Simulation summary

1. C6H8N2O2 [P21/c, monoclinic], ε_biax = -1% in the (010) plane: PET-OMAD-S+D3(BJ) (machine-learned potential) volume per atom 8 Å^3/atom; vs experiment: unstrained C6H8N2O2 (P21/c): volume 9.31 Å³/atom (293 K, diffraction)